DFT results

Formula; Space group; Case; Theory; Volume [Å³/atom]; expt.
Zr3V3C; Fd-3m; -; r²SCAN; 16.6; -
SrZr7VO16; P1; -; r²SCAN0; 12.4; -
LaSbO4; P21/c; -; r²SCAN+rVV10; 14.6; -
Gd2TiO5; Pnma; -; r²SCAN; 13.9; -
Pb2Sn2P3; R-3m; -; r²SCAN+rVV10; 24.2; -
CaInBr3; Cmcm; -; r²SCAN+rVV10; 31.7; -
Na4OBr2; I4/mmm; -; r²SCAN+rVV10; 20.9; volume 21.77 Å³/atom (diffraction)
Ge4TeSe3; P3m1; -; r²SCAN+rVV10; 24.9; -
Föppl-structure lithium peroxide; -; -; r²SCAN; 8.0; volume 8.37 Å³/atom (diffraction)
Fe3In2; R-3m; -; r²SCAN; 16.3; -
AuGe4; Ccce; -; r²SCAN; 19.0; -
Ag16Cd7MoSi8O32; P1; -; r²SCAN; 13.4; -
MgAu5; P-62m; -; r²SCAN; 17.4; -
Zr2Co3Ge4; Cmce; NM calculation; r²SCAN; 14.4; -
CoSn3; I41/acd; -; r²SCAN; 21.0; -
Sr4Zn3Al; Pmm2; -; r²SCAN; 31.9; -
Er5Ru19P12; P-62m; -; r²SCAN; 14.6; -
RhAsSe; P213; -; r²SCAN; 17.7; -
AgCdInSe3; Cm; -; r²SCAN+rVV10; 27.9; -
Ba3InAs3; Pnma; -; r²SCAN; 34.0; volume 32.86 Å³/atom (diffraction)
Ba2Pd12Ge7; P-6; -; r²SCAN; 17.6; -
Pd7SnSb2; P21/m; -; r²SCAN; 16.9; -
LiCu2TaSe4; P-42m; -; r²SCAN; 25.0; -
ThTi7O16; P1; -; r²SCANh; 11.5; -